BaPdP in P63/mmc (on the lattice of BaCuP) was studied in GGA-PBEsol, where its density of states within about 0.2 eV of the Fermi level equals 0.642 states/eV per atom, its Drude plasma energy (mean over directions) equals 4.602 eV, its Drude plasma energy (in the basal plane) equals 5.518 eV, its Drude plasma energy (along c) equals 1.626 eV, its resistivity times mean free path, ρλ (mean over directions) equals 14.75 10⁻¹⁶ Ω m² and its resistivity times mean free path, ρλ (in the basal plane) equals 10.70 10⁻¹⁶ Ω m². TiNb3B4 in Pmm2 was studied in PET-OMAD-S (machine-learned potential), where its lowest optical phonon at the zone centre (negative if imaginary) equals 144.7 cm⁻¹. Zn3Cd2O5 in No. 44 was studied in r2SCAN+rVV10, where its calculated smallest direct gap equals 0.438 eV. In experiments on Cd0.4Zn0.6O (alloy, wurtzite, P63mc), the optical gap is 2.95 eV (direct, electrodeposited polycrystalline film, optical transmission). Within LDA, chalcopyrite CuAlSe2 in I-42d is found to have a volume of 20.9 Å³/atom. In the lab, it shows a volume of 21.54 Å³/atom (diffraction). Within r2SCAN+D3(BJ), Ga3Ca2Si in No. 8 is found to have a volume of 20.3 Å³/atom. Within GGA-PBEsol, GeSe2O6 in No. 14 ((100) plane strained biaxially by +1%, remaining dimensions unchanged) (remark: without LO-TO splitting) is found to have a highest zone-center phonon frequency of 814 cm-1. Bi2GaScS6 in No. 6 was studied in r²SCAN, where its formation energy equals -0.90 eV/atom. Within PBEsol+D3, wurtzite GaN ([0001], [1-100] shear strain component = +1.5%) is found to have a calculated smallest direct gap of 1.949 eV. Experiment gives unstrained GaN (wurtzite, P63mc) a band gap of 3.42 eV. MoSrO4 in No. 11 was studied in HSE06, where its highest zone-centre vibration of the computed cell equals 954.5 cm⁻¹. Within HSE06, Zr2GaP in R-3m is found to have a calculated band gap of 0.00 eV. Within mBEEF, PtZr6Si2 in No. 189 is found to have a volume of 19.7 Å³/atom. Within GGA-PBEsol, Al4NiCuIr2 in No. 21 is found to have an elastic Debye temperature of 441.7 K. CsBaSrO6I in R3 was studied in GGA-PBEsol (remark: doubtful), where its calculated band gap equals 2.43 eV. ZnCdSi2P4 in No. 82 was studied in LDA, where its hole mass (harmonic mean over directions) equals 0.346 m_e. In3MgBa2 in No. 8 was studied in HISS+SOC, where its density of states within about 0.2 eV of the Fermi level equals 0.400 states/eV per atom. Ru2CuAl in Fm-3m was studied in HSE06, where its density of states within about 0.2 eV of the Fermi level equals 0.986 states/eV per atom, its mean Fermi velocity equals 4.047 10⁵ m/s, its shear modulus (Hill average) equals 98.33 GPa, its Young's modulus (Hill average) equals 257.7 GPa, its Poisson's ratio (Hill average) equals 0.310 and its longitudinal speed of sound in a polycrystal equals 6.159 km/s.